First-principles data

## 1T-platinum diselenide [P-3m1]
optB88-vdW results
N(E) within ~0.2 eV of E_F: 0.226 states/eV per atom
mean Fermi velocity ⟨v_F⟩: 4.660 10⁵ m/s

## ilmenite TiFeO3, Ru atom occupying a Fe lattice site, 1 in every 8 substituted
DFT-PBEsol results
substitutional energy: 1.42 eV

## SnPb5S4Se2 [Cmmm]
DFT-PBE results
volume per atom: 28.0 Å³ per atom

## (11-20)-oriented MgZn2Te3 surface [P3m1], 6.7 Å thin film
vdW-DF-cx results
E_vac − E_CBM: 3.19 eV

## TaGeSi [P3_212]
optB88-vdW results
remark: doubtful: it includes the strain energy of another functional's geometry
formation energy: -0.21 eV atom⁻¹

## Ti2CN [Pmmn]
DFT (r2SCAN) results
N(E) within ~0.2 eV of E_F: 0.270 states/eV per atom

## (100)-oriented Cu2Sb-type manganese aluminum germanide surface, 9.6 Å thin film
DFT-PBEsol results
N(E) within ~0.2 eV of E_F: 0.570 states/eV per atom
spin polarization around the Fermi energy: -14.97 %
largest on-site spin moment: 2.582 Bohr magnetons

## B-phase vanadium dioxide
DFT-PBE results
volume per atom: 11.4 Å³ per atom
measured: volume 11.42 Å³/atom (diffraction)